Computed values

Experiment gives Ag3PO4 (P-43n) a volume of 13.68 Å³/atom (diffraction). We ran HSE06 hybrid DFT on Ag₃PO₄ in I4̄2m and found that its volume is 15 Å³/atom.
When gamma-MgH₂ in Pbcn (started as Pbcn) is calculated with DFT (PBEsol) (remark: without LO-TO splitting), the highest zone-center phonon is 1465 cm-1.
When BeZn₂CdTe₄ in P4̄2m is calculated with PET-OMat-S (machine-learned potential), the lowest optical phonon at the zone centre (negative if imaginary) is 45.74 cm⁻¹.
We ran DFT-LDA on ZrNbN2 in Pmma and found that its theoretical band gap is 0.0 eV.
Experimentally, PbSe0.5Te0.5 (alloy, Fm-3m) has a band gap of 0.3 eV (300 K, optical gap). When Pb2SeTe in P-3m1 is calculated with TPSSh, the theoretical band gap is 1.5 eV.
Experimentally, CsMgCl3 (P63/mmc) at ambient pressure has a band gap of 8.5 eV. We ran DD-RSH-CAM on cubic perovskite CsMgCl₃ (at 2 GPa) and found that its theoretical band gap is 7.5 eV.
Experiment gives MgZnO2 (alloy, P63mc) a band gap of 4.5 eV (film). When MgZnO₂ in P4/nmm (at 1.5 GPa) is calculated with PBEsol+U, the theoretical smallest direct gap is 3.087 eV.
In the lab, unstrained ScAgO2 (R-3m) shows an optical gap of 3.8 eV (powder, diffuse reflectance). When ScAgO₂ in P6₃/mmc (+1% biaxial strain in the (0001) plane, other dimensions held) is calculated with vdW-DF-cx, the theoretical band gap is 2.2 eV.
We ran PET-MAD-S 1.6 (machine-learned potential) on Sc₂GeTe in R3̄m and found that its bulk modulus is 62 GPa.
When MgSn₃ in Pm3̄m is calculated with HSE06 hybrid DFT (remark: doubtful), the density of states within about 0.2 eV of the Fermi level is 0.438 states/eV per atom and the mean Fermi velocity is 9.555 10⁵ m/s.
We ran DFT (PBEsol) on Sc₂PdAg in P4/mmm and found that its bulk modulus is 105 GPa.
We ran r2SCAN meta-GGA on InAl₆P₇ in Imm2 and found that its theoretical band gap is 1.7 eV.
We ran TM on γ-TiCu in P4/nmm (+1.5% shear strain between [100] and [001]) and found that its theoretical band gap is 0.0 eV.
When unstrained Ga2O3 (C2/m) is measured, the volume is 10.44 Å³/atom (273 K, diffraction). When Ga₂O₃ in Pbcn (+1% biaxial strain in the (100) plane) is calculated with DFT (PBEsol), the volume is 10 Å³/atom.
When YCu₅Sb in P4/mmm is calculated with SevenNet-0 (machine-learned potential), the formation energy is 0.1 eV/atom.
When Li4Sr3SnSiN6 in Cm is calculated with DFT (PBEsol), the shear modulus (Hill average) is 46.29 GPa, the Young's modulus (Hill average) is 117.0 GPa, the Poisson's ratio (Hill average) is 0.264, the longitudinal speed of sound in a polycrystal is 5.743 km/s and the transverse speed of sound in a polycrystal is 3.252 km/s.